DFT results

## BaYCuTe3 in P21/m
r2SCAN with spin–orbit coupling results
r2SCAN-calculated gap including spin-orbit effects: 0.49 eV

## Fr₂TlAlCl₆ in Fm3̄m, cubic
r2SCAN with spin–orbit coupling results
r2SCAN-calculated gap including spin-orbit effects: 4.02 eV

## Na₂PtC₂ in P3̄m1, trigonal
r2SCAN with spin–orbit coupling results
r2SCAN-calculated gap including spin-orbit effects: 0.16 eV

## C₂₄H₁₆Mo₃N₄O₉ in C2, monoclinic
r2SCAN with spin–orbit coupling results
r2SCAN-calculated gap including spin-orbit effects: 2.69 eV

## Cs₄PbSn₃Cl₁₂ in Im3̄m, cubic
r2SCAN with spin–orbit coupling results
r2SCAN-calculated gap including spin-orbit effects: 0.52 eV

## chalcopyrite AgAlSe₂ in I4̄2d, tetragonal
r2SCAN with spin–orbit coupling results
r2SCAN-calculated gap including spin-orbit effects: 1.75 eV
measured: band gap = 2.55 eV

## LiIn3As2Se2 in P-4m2
r2SCAN with spin–orbit coupling results
r2SCAN-calculated gap including spin-orbit effects: 0.72 eV

## Cs2NaLi2I5 in C2/m
r2SCAN with spin–orbit coupling results
r2SCAN-calculated gap including spin-orbit effects: 4.40 eV

## ScH₂Cl₃ in P6₃/mmc, hexagonal
r2SCAN with spin–orbit coupling results
r2SCAN-calculated gap including spin-orbit effects: 2.91 eV

## Y₃AlO₆ in R3̄, rhombohedral
r2SCAN with spin–orbit coupling results
r2SCAN-calculated gap including spin-orbit effects: 5.27 eV

## C₇H₅N₃O₆ in P1̄, triclinic
r2SCAN with spin–orbit coupling results
r2SCAN-calculated gap including spin-orbit effects: 2.93 eV

## Sc₃RhS₆ in R3̄, rhombohedral
r2SCAN with spin–orbit coupling results
r2SCAN-calculated gap including spin-orbit effects: 0.88 eV

## K₂CaThF₈ in I4̄m2, tetragonal
r2SCAN with spin–orbit coupling results
r2SCAN-calculated gap including spin-orbit effects: 7.54 eV

## Ca2Sb2O2Se3 in C2/m
r2SCAN with spin–orbit coupling results
r2SCAN-calculated gap including spin-orbit effects: 0.41 eV

## FrY₅S₈ in C2/m, monoclinic
r2SCAN with spin–orbit coupling results
r2SCAN-calculated gap including spin-orbit effects: 2.54 eV

## C₉H₇ClF₃NO₄S in P1̄, triclinic
r2SCAN with spin–orbit coupling results
r2SCAN-calculated gap including spin-orbit effects: 3.12 eV

## CsTlSc₂Br₈ in R3̄, rhombohedral
r2SCAN with spin–orbit coupling results
r2SCAN-calculated gap including spin-orbit effects: 3.81 eV

## ZnBeGe₂N₄ in I4̄, tetragonal
r2SCAN with spin–orbit coupling results
r2SCAN-calculated gap including spin-orbit effects: 2.91 eV

## CaAg₂S₂ in P3̄m1, trigonal
r2SCAN with spin–orbit coupling results
r2SCAN-calculated gap including spin-orbit effects: 1.26 eV

## C₈H₁₈N₂S in P1̄, triclinic
r2SCAN with spin–orbit coupling results
r2SCAN-calculated gap including spin-orbit effects: 3.03 eV

## C₁₆H₁₀AgClN₂O₄ in Pc, monoclinic
r2SCAN with spin–orbit coupling results
r2SCAN-calculated gap including spin-orbit effects: 2.08 eV

## ZnAs₂O₄ in P4₂/mbc, tetragonal
r2SCAN with spin–orbit coupling results
r2SCAN-calculated gap including spin-orbit effects: 3.36 eV

## LaAlUO₆ in P3̄1c, trigonal
r2SCAN with spin–orbit coupling results
r2SCAN-calculated gap including spin-orbit effects: 1.92 eV

## Cs₂Bi₂ZnSe₅ in Pnma, orthorhombic
r2SCAN with spin–orbit coupling results
r2SCAN-calculated gap including spin-orbit effects: 1.14 eV

## 2H-SrNiO₃
r2SCAN with spin–orbit coupling results
r2SCAN-calculated gap including spin-orbit effects: 1.66 eV

## Rb₄SiO₄ in P1̄, triclinic
r2SCAN with spin–orbit coupling results
r2SCAN-calculated gap including spin-orbit effects: 3.26 eV

## C₂₂H₃₀N₂O₁₂ in P1̄, triclinic
r2SCAN with spin–orbit coupling results
r2SCAN-calculated gap including spin-orbit effects: 3.05 eV

## RhF3 in Cmc21
r2SCAN with spin–orbit coupling results
r2SCAN-calculated gap including spin-orbit effects: 0.94 eV

## C₇H₇Ag₂BrO₈S in P1̄, triclinic
r2SCAN with spin–orbit coupling results
r2SCAN-calculated gap including spin-orbit effects: 2.68 eV

## Ca2Bi2O5 in P-1
r2SCAN with spin–orbit coupling results
r2SCAN-calculated gap including spin-orbit effects: 3.02 eV

## C₂H₆TeSBr₄ in P1̄, triclinic
r2SCAN with spin–orbit coupling results
r2SCAN-calculated gap including spin-orbit effects: 1.99 eV

## K₃ScP₂ in Ibam, orthorhombic
r2SCAN with spin–orbit coupling results
r2SCAN-calculated gap including spin-orbit effects: 1.57 eV